formula	symmetry	system	functional	remark	atomic volume [Å³ per atom]	experimental value
tetragonal ordered CdTe0.5S0.5	#115	-	PBE	-	30.6	-
w-BN	P63mc	+2% biaxial strain in the (10-10) plane	PBEsol	-	6.1	unstrained BN (F-43m): volume 5.91 Å³/atom (diffraction)
delta-TiN	-	under uniaxial strain of -1.2% in the [110] direction	PBE	-	9.6	unstrained TiN (Fm-3m): volume 9.51 Å³/atom (diffraction)
tetragonal TaMo	#129	-	PBEsol	-	16.4	-
θ-TaN	-	-	r2SCAN	-	10.8	volume 10.78 Å³/atom (diffraction)
trigonal AlWCN	#156	-	PBEsol	-	11.7	-
AlB2-type HfB2	-	-	SevenNet-0 (machine-learned potential)	-	10.0	volume 9.90 Å³/atom (diffraction)
wurtzite ZnO	#186	at a pressure of 8 GPa	PET-MAD-S 1.6 (machine-learned potential)	-	11.2	ZnO (P63mc) at ambient pressure: volume 11.80 Å³/atom (diffraction)
wurtzite BP	#186	+2.4% (11-20) biaxial strain	SCAN	-	12.1	unstrained BP (F-43m): volume 11.68 Å³/atom (diffraction)
purple plague (AuAl2)	#225	-	EAM (force field)	-	19.9	volume 18.00 Å³/atom (diffraction)
tetragonal NbW3	#123	-	PBEsol	-	16.1	-
cubic Rb2Se	-	-	SevenNet-0 (machine-learned potential)	-	44.8	volume 42.97 Å³/atom (diffraction)
tetragonal ordered Sc0.25In0.25Al0.5N	#99	-	PBEsol	-	10.3	-
hexagonal Lu	#194	-	r2SCAN	-	29.0	volume 29.69 Å³/atom (diffraction)
Mg2ZnTe3	I-4m2	-	PET-OMAD-S (machine-learned potential)	-	31.5	-
HgCdS2	R3m	-	PBEsol	-	25.2	-
hexagonal LaCu2	#191	at a pressure of 7.5 GPa	r2SCAN	-	18.8	LaCu2 (P6/mmm) at ambient pressure: volume 20.76 Å³/atom (diffraction)
NaCl-type SrSe	-	under uniaxial strain of -0.8% in the [110] direction	MACE-MPA-0 (machine-learned potential)	-	31.1	unstrained SrSe (Fm-3m): volume 30.23 Å³/atom (diffraction)
zinc-blende AlAs	F-43m	-2.4% biaxial strain in the (110) plane	PBEsol	-	22.1	unstrained AlAs (F-43m): volume 22.67 Å³/atom (diffraction)
MgCu2-type BaRh2	-	-	PBE	-	20.8	-
tetragonal Zr2Ag	#139	+0.75% (001) biaxial strain	EAM (force field)	doubtful: it relaxed to a cell whose proportions differ from the given one's by over 8%	21.4	unstrained Zr2Ag (I4/mmm): volume 21.08 Å³/atom (diffraction)
tetragonal Ga2InP3	#119	-	GFN1-xTB (tight binding)	-	23.4	-
Re3Ga	Pm-3n	-	r2SCAN	-	14.6	-
SiC	P3m1	-	PET-OMat-S (machine-learned potential)	-	10.9	SiC (R3m): volume 10.33 Å³/atom (diffraction)